First-principles data

When AgZr₂Lu₂ (I4/mmm, No. 139) (using the Sc₂Zr₂Ag cell parameters) is calculated with r2SCAN meta-GGA, the calculated E_gap is 0.0 eV. We ran PET-OMAD-S (machine-learned potential) on In₃P₂As (Pmn2₁, No. 31) and found that its bulk modulus B is 61 GPa. We ran AM05 on TaLaCa₂O₆ (R3̄, No. 148) and found that its hole effective mass (harmonic mean over directions) is 2.789 mₑ. When BiSeBr (bismuth selenobromide) (P6₃mc, No. 186) (+2.25% equibiaxial strain in (0001), other strain components zero) is calculated with rVV10, the calculated lowest direct bandgap is 1.150 eV. As measured, BiSeBr (Pnma) has a smallest direct gap of 1.54 eV (film, room-temperature photoluminescence peak).